Task: estimate the vdW-DF2 result for Fe2Pt in No. 65.
Answer: cell volume per atom 14.5 A^3/atom

Task: estimate the SOGGA result for HfPd in No. 129.
Answer: ΔH_f -0.63 eV atom⁻¹
In the lab, HfPd (Cmcm) shows a formation enthalpy of -134.8 kJ/mol (high-temperature mixing calorimetry at 1400 K).

Task: estimate the DFT-LDA result for Cd2Zn4SeS5 in P1.
Answer: m_h* (harmonic average over directions) 0.304 mₑ

Q: What does WC give for CrMo3Ru2 in No. 166 (+2.4% biaxial strain parallel to (11-20))?
A: The electronic density of states near the Fermi level (within about 0.2 eV) is 0.751 states/eV per atom.

Q: What does DFT (PBEsol) give for V4GaAlN2 in No. 187?
A: The cell volume per atom is 11.4 A^3/atom.

Task: estimate the r2SCAN meta-GGA result for PdTe2 in No. 58 (constrained to the NiTe2 lattice) (remark: without LO-TO splitting).
Answer: ω_max(Γ) 191 cm⁻¹

Q: What does r2SCAN meta-GGA give for Ba3SrMg2S6 in No. 8?
A: The average distance from the Mg site to its 6 nearest neighbors is 2.826 Å.

Q: What does r2SCAN meta-GGA give for AlFeO3 in No. 38 (remark: not the ground state; doubtful; without LO-TO splitting)?
A: The ω_max(Γ) is 738 cm⁻¹.

Task: estimate the DFT (PBEsol) result for Hg3ZnSeTe3 in No. 25 (+2.4% biaxial strain parallel to (001)).
Answer: cell volume per atom 31.7 A^3/atom

Q: What does vdW-DF2 give for W2S3Te in No. 156?
A: The cell volume per atom is 22.3 A^3/atom.

Q: What does DFT-LDA give for BSe in No. 160?
A: The theoretical bandgap is 1.61 eV.

Q: What does r2SCAN meta-GGA give for ScInN2 in No. 156 (8 GPa) (remark: without LO-TO splitting)?
A: The ω_max(Γ) is 588 cm⁻¹.